GeSeTe (Pmm2), sheet, 2 layers | r²SCAN+rVV10 | DOS near E_F (about ±0.2 eV): 0.287 states/eV per atom
tetragonal Mg2GeO4 (I41/amd), Mo substitutional on Ge, 1 in 4 | r²SCAN0 | computed HOMO-LUMO energy gap ΔE_HL: 3.359 eV | net spin magnetisation per cell: 2 Bohr magnetons | largest local magnetic moment (spin contribution): 1.643 Bohr magnetons
tetragonal Ag5Sc (P4/mmm), Li substitutional on Ag (next to 9 Ag and 1 Sc), 1 in 20 | GGA-PBEsol | DOS near E_F (about ±0.4 eV): 0.447 states/eV per atom
rhombohedral Hf2PSe (R3m), (11-20) surface plane, 7.2 Å film | r²SCAN+rVV10 | DOS near E_F (about ±0.2 eV): 0.508 states/eV per atom
In5As2Sb3 (Imm2), (100) surface, 9.0 Å film | HISS | ionization potential: 5.3 eV
LiCaAs (Pnma), (001) surface, 7.8 Å film | HISS | computed min. direct gap: 1.408 eV
BaAl2O4 (Ama2) | HSE | computed electronic band gap: 5.6 eV [experimental value: BaAl2O4 (P63): optical gap = 6.5 eV (roughly, at 10 K, by ultraviolet excitation spectroscopy, on a powder)]
InRuZr, film, in (010) orientation,, about 12 Å thick ({001} on the underlying tetragonal axes), with Ga for the outermost In | HSE12s | DOS near E_F (about ±0.2 eV): 0.673 states/eV per atom
orthorhombic ZrSc2N3 (Immm), (001) surface plane, 4.8 Å film | HSE | DOS near E_F (about ±0.2 eV): 0.238 states/eV per atom
rhombohedral Sn4Ni2Co (R-3m), Zn substitutional on Ni, 1 in 8 | HSE | ΔE_sub: 0.8 eV
tetragonal Co8Ta (I4/mmm), (110) surface plane, 10.6 Å film | GGA-PBEsol | surface energy σ: 3.0 J/m2
Sc5PtAu4 (P4/mmm), Ti substituting for Sc (site 2 of 3), 1 in 20 | r²SCAN | ⟨d⟩ from the doped site to its 8 NNs: 2.808 Å | volume change per atom: -0.579 %